{"compound": "GeMgMn", "space_group": "P4/nmm", "method": "DFT-PBE", "modulus of rigidity [GPa]": 51, "elastic modulus (E) [GPa]": 127}
{"compound": "CuNi2O4", "space_group": "P2/m", "method": "DFT-r2SCAN", "maximum atomic magnetic moment μ_max [μB]": 1.50, "magnetization [T]": 0.00}
{"compound": "AlHO6Si2", "space_group": "P1", "system": "non-spin-polarized", "method": "r2SCAN+D4", "volume [Å^3/atom]": 13.3}
{"compound": "U2O2Cl5", "space_group": "Cmcm", "method": "DFT-r2SCAN", "maximum atomic magnetic moment μ_max [μB]": 1.58, "magnetization [T]": 0.14, "energy of the lowest non-ferromagnetic order relative to the ferromagnetic state [meV per magnetic atom]": 9}
{"compound": "dolomite-type B2BaO6Ti", "method": "DFT-HSE06", "calculated E_g [eV]": 4.24}
{"compound": "CaF6Pu", "space_group": "Amm2", "method": "DFT-r2SCAN", "remark": "the magnetic order is undecided", "maximum atomic magnetic moment μ_max [μB]": 3.50, "magnetization [T]": 0.47, "energy of the lowest non-ferromagnetic order relative to the ferromagnetic state [meV per magnetic atom]": 0.0}
{"compound": "Li2O", "space_group": "P4/nmm", "method": "DFT-r2SCAN", "calculated E_g [eV]": 5.94, "experiment": "Li2O (Fm-3m): optical gap 6.6 eV (optical absorption)"}
{"compound": "Ra2MgUO6", "space_group": "Fm-3m", "method": "DFT-r2SCAN", "net spin moment [μ_B/atom]": 0.00}
{"compound": "AsBa3N", "space_group": "P6_3/m", "method": "DFT-HSE06", "net spin moment [μ_B/atom]": 0.00}
{"compound": "BaRe2Si2", "space_group": "I4/mmm", "method": "DFT-r2SCAN", "net spin moment [μ_B/atom]": 0.00}
{"compound": "Au2BiK", "space_group": "Pmmn", "method": "DFT-r2SCAN", "E_form [eV per atom]": -0.26}
{"compound": "antiperovskite Co3NZn", "system": "double counting: fixed, kelvin: 600", "method": "PBEsol+DMFT at 600 K with a fixed double counting, paramagnetic", "band gap of the paramagnetic state from DMFT [eV]": 0.0, "DMFT quasiparticle mass enhancement m*/m_b": 2.2, "linear specific-heat coefficient γ (DMFT, per f.u.) [mJ/(mol K²)]": 39.4, "maximum persistent local moment μ_loc (one Cartesian component, paramagnetic DMFT) [μB]": 0.6, "largest instantaneous local magnetic moment along one axis from DMFT [μB]": 1.51}
{"compound": "B2Ir2Y", "space_group": "Fddd", "method": "DFT-PBE", "bulk modulus K [GPa]": 198}
{"compound": "gamma-Fe2SiO4", "space_group": "Fd-3m", "method": "DFT-r2SCAN", "maximum atomic magnetic moment μ_max [μB]": 3.49, "magnetization [T]": 1.36, "magnitude of the spin polarisation of the Fermi-level density of states [%]": 100, "energy of the lowest non-ferromagnetic order relative to the ferromagnetic state [meV per magnetic atom]": 47, "experiment": "Fe2SiO4 (fayalite, Pnma): ordered moment 3.83 μB (for Fe, 35 K, M2 site, neutron diffraction)"}
{"compound": "BaGdI5", "space_group": "C2/c", "method": "r2SCAN+rVV10", "maximum atomic magnetic moment μ_max [μB]": 7.00, "magnetization [T]": 0.00, "energy of the lowest non-ferromagnetic order relative to the ferromagnetic state [meV per magnetic atom]": -1}
{"compound": "ZrIn2", "space_group": "I41/amd", "method": "DFT-r2SCAN", "bulk modulus K [GPa]": 91}